DFT results

Crystal & Symmetry & System & Functional & Remark & Result & expt. \\
\hline
Sr3Pd4Sb4 & Pmmm & - & AM05 & - & mean density of states in a window of roughly ±0.4 eV centred on E_F 0.343 states/eV per atom & - \\
manganese gallium oxide & I-4 & - & r2SCAN & - & highest spin moment of any atom 4.244 μ_B & MnGa2O4 (cubic, Fd-3m): ordered moment = 3.6 μB (for Mn, 4.2 K) \\
Hf3Ti2Se9Te & P3m1 & - & SG4 & - & mean density of states in a window of roughly ±0.4 eV centred on E_F 0.261 states/eV per atom & - \\
Na2AgCl3 & Immm & (001) surface, 11.7 Å film & PBEsol+D3(BJ) & - & ionization energy 4.79 eV & - \\
Sc3Cu7Zn2 & R-3m & Ag substituting for Cu (7-fold site), 14.3% Ag & vdW-DF2 & - & mean density of states in a window of roughly ±0.4 eV centred on E_F 0.760 states/eV per atom & - \\
FrNaTe & P4/nmm & - & r2SCANh & - & computed bandgap 2.66 eV & - \\
Rb2PdH2 & I4/mmm & (100)-oriented surface, t_film = 10.6 Å & PBEsol & - & surface energy 0.51 J/m² & - \\
CsHf2Br9 & P2/c & S substituting for Br (site 2 of 5), 1 in 36 & SOGGA & doubtful: it includes the strain energy of another functional's geometry & substitution energy E_sub 2.50 eV & - \\
Ba2WO5 & Pnma & Mg dopant on a W site, 1 out of 4 & DD-r2SCANH & doubtful & computed largest eigenvalue gap in the neighborhood of the Fermi level 1.450 eV & undoped Ba2WO5 (Pnma): band gap = 3.9 eV (powder, UV-vis diffuse reflectance) \\
V5Se4 & I4/m & Ag dopant on a vanadium site (12-fold site), 1 out of 15 & r2SCAN+SOC & doubtful: it includes the strain energy of another functional's geometry & substitution energy E_sub 2.91 eV & - \\
V4Se3S5 & Cm & - & r2SCAN+D3(BJ) & - & computed bandgap 0.00 eV & - \\
4H-carborundum & - & Ag dopant on a Si site (site 1 of 2), with 25% silver & MS2 & - & computed largest eigenvalue gap in the neighborhood of the Fermi level 0.410 eV; computed E_LUMO − E_HOMO 0.000 eV & undoped SiC (4H, P63mc): band gap = 3.3 eV \\